First-principles data

With SevenNet-l3i5 (machine-learned potential), we obtain for tetragonal NbZrGe₂O₈ (P-4m2, tetragonal) (at p = 4.5 GPa) a volume of 10.8 Å³/atom.

With DFT (PBE), we obtain for cubic NdCo₄P₁₂ (Im-3, cubic) a volume of 14.0 Å³/atom.

With PET-OMat-S (machine-learned potential), we obtain for Ag4SbAs (P4mm) (-1.5% uniaxial strain along [100]) a volume of 20.4 Å³/atom.

With vdW-DF-cx, we obtain for CoAg2Al5 (P-3m1) (+1.6% uniaxial strain along [0001]) a net magnetic moment of 0.07 μB/atom.

Calculations on zinc-blende CdTe (F-43m) (-2.4% uniaxial strain along [110]) with r2SCAN meta-GGA yield a density of 5.700 g/cm³, a mean distance to the nearest neighbour of 2.829 Å, a shortest distance from Cd to its first shell of neighbours of 2.829 Å, a longest distance from Cd to its first shell of neighbours of 2.836 Å and a mean transverse strain of 0.797 %. Measurements on unstrained CdTe (zincblende, F-43m) find a density of 5.87 g/cm³.

With DFT-LDA, we obtain for tetragonal In₂SbAs (P-4m2, tetragonal) (under biaxial strain of +2% in the (001) plane) an energy relative to the unstrained cell of 4.570 meV/atom and a mean in-plane stress, positive in tension of 1.228 GPa.

With DFT (PBEsol), we obtain for tetragonal magnesium chromite (MgCr₂O₄) (I4₁/amd, tetragonal) (under biaxial strain of +2% in the (001) plane) a volume of 10.2 Å³/atom. In experiments on unstrained MgCr2O4 (I41/amd), the volume is 10.31 Å³/atom (diffraction).

With SevenNet-l3i5 (machine-learned potential), we obtain for TiCoIr (Imma) (remark: without LO-TO splitting) a highest zone-center phonon frequency of 326 cm-1.

Calculations on delafossite CuInO2 (R-3m) (+0.8% biaxial strain in the (11-20) plane) with DFT (PBEsol) yield a volume of 13.8 Å³/atom. As measured, unstrained CuInO2 (R-3m) has a volume of 13.60 Å³/atom (diffraction).

With optB88-vdW, we obtain for trigonal Ca₂AsBr (P3m1, trigonal) (in the Cd₂AsBr lattice) (remark: without LO-TO splitting) a highest zone-center phonon frequency of 287 cm-1.

With PBE+D3(BJ), we obtain for monoclinic indium(II) telluride (InTe) (C2/m, monoclinic) a density of 6.591 g/cm³, a mean distance to the nearest neighbour of 2.880 Å, a lattice constant a of 12.38 Å, a lattice constant b of 4.456 Å, a lattice constant c of 4.716 Å and a β of the conventional cell of 110.1 °. In the lab, InTe (tetragonal, I4/mcm) shows a density of 6.29 g/cm³.

With DFT (PBEsol), we obtain for Hf8Si7Ge (C2/m) a volume of 17.2 Å³/atom.

With WC, we obtain for orthorhombic Ti₂NbTaSi₄ (Pmmm, orthorhombic) (under biaxial strain of +0.8% in the (010) plane) (remark: doubtful: the k-mesh, or the interpolation on it, may be too coarse) a density of states within about 0.2 eV of the Fermi level of 0.544 states/eV per atom.

Calculations on monoclinic In₂GaAlN₄ (Cm, monoclinic) (under biaxial strain of +1% in the (001) plane) with GFN1-xTB (tight binding) yield an energy relative to the unstrained cell of 1.293 meV/atom and a mean in-plane stress, positive in tension of 1.276 GPa.

Calculations on a free-standing 2D crystal of WReS₄ (uniaxial strain of -2% in the sheet plane, transverse to the shortest primitive vector) with DFT-LDA yield a density of states within about 0.2 eV of the Fermi level of 0.491 states/eV per atom, an energy relative to the unstrained cell of 3.643 meV/atom and a uniaxial stress, positive in tension of -1.889 N/m.

With DFT (PBE), we obtain for monoclinic sodium biselenate (NaHSeO₄) (P2₁/c, monoclinic) (remark: doubtful) a hole mass (harmonic mean over directions) of 7.431 m_e.

With DFT (PBE), we obtain for hexagonal Mn₂CoPdGe₂ (P-6m2, hexagonal) (in the Mn₂CoNiGe₂ lattice) a net magnetic moment of 0.94 μB/atom.

Calculations on NaNiInF6 (P321) with r2SCAN meta-GGA yield a net magnetic moment of 0.22 μB/atom.

Calculations on orthorhombic Sn₂GeSiO₈ (Cmm2, orthorhombic) with DFT (PBEsol) yield a longest distance from O to its first shell of neighbours of 2.059 Å.

Calculations on monoclinic Ta₃VS₁₀ (Pm, monoclinic) with DFT (PBEsol) (remark: without LO-TO splitting) yield a highest zone-center phonon frequency of 606 cm-1.

Calculations on hexagonal close-packed lanthanum metal (uniaxial [11-20] strain of -1.2%) with r2SCAN+D3(BJ) yield a density of states within about 0.2 eV of the Fermi level of 1.800 states/eV per atom, a mean Fermi velocity of 3.685 10⁵ m/s, an energy relative to the unstrained cell of 0.678 meV/atom and a uniaxial stress, positive in tension of -0.450 GPa.

Calculations on orthorhombic iron(III) oxyfluoride (FeOF) (Pmn2₁, orthorhombic) (under biaxial strain of -2.4% in the (001) plane) with r2SCAN meta-GGA yield a net magnetic moment of 0.00 μB/atom.

With SCAN, we obtain for monoclinic PtTi₃SiGe₃ (Pm, monoclinic) (in the PtNi₃SiGe₃ lattice) a density of states within about 0.2 eV of the Fermi level of 0.640 states/eV per atom.

With r2SCAN meta-GGA, we obtain for Sc2InGaO6 (P-6m2) a volume of 12.0 Å³/atom.

With r2SCAN+D4, we obtain for hexagonal In₂GaAlSe₆ (P-6m2, hexagonal) (remark: doubtful: it includes the strain energy of another functional's geometry) a formation energy of -0.62 eV/atom.

With SCAN, we obtain for rhombohedral AgCu₂Al (R3m, rhombohedral) (remark: doubtful: it includes the strain energy of another functional's geometry) a formation energy of -0.13 eV/atom.

With PBE+U, we obtain for monoclinic Sr₄Cr₆WO₁₆ (C2, monoclinic) a volume of 17.9 Å³/atom.

Calculations on wurtzite aluminium arsenide (P6₃mc, hexagonal) (uniaxial strain ∥ [1-100]: +1.5%, transverse dimensions constant) with HSE06 hybrid DFT yield a calculated band gap of 2.31 eV. As measured, unstrained AlAs (F-43m) has a band gap of 2.2 eV (298 K).

Calculations on tetragonal Na₃NbO₈ (I-42m, tetragonal) with WC (remark: doubtful) yield a hole mass (harmonic mean over directions) of 4.759 m_e.

With DFT (PBE), we obtain for cubic PdCuNiSn (F-43m, cubic) a density of states within about 0.2 eV of the Fermi level of 0.524 states/eV per atom and a mean Fermi velocity of 6.776 10⁵ m/s.

With PW91, we obtain for cubic Au₄NF (P-43m, cubic) (at p = 2.5 GPa) (remark: without LO-TO splitting) a highest zone-center phonon frequency of 651 cm-1.

With GW (G0W0 from PBEsol), we obtain for tetragonal lithium indate (LiInO₂) (P4/nmm, tetragonal) a calculated band gap of 2.62 eV. Measurements on LiInO2 (tetragonal, I41/amd) find a band gap of 4.0 eV (powder, UV-vis diffuse reflectance).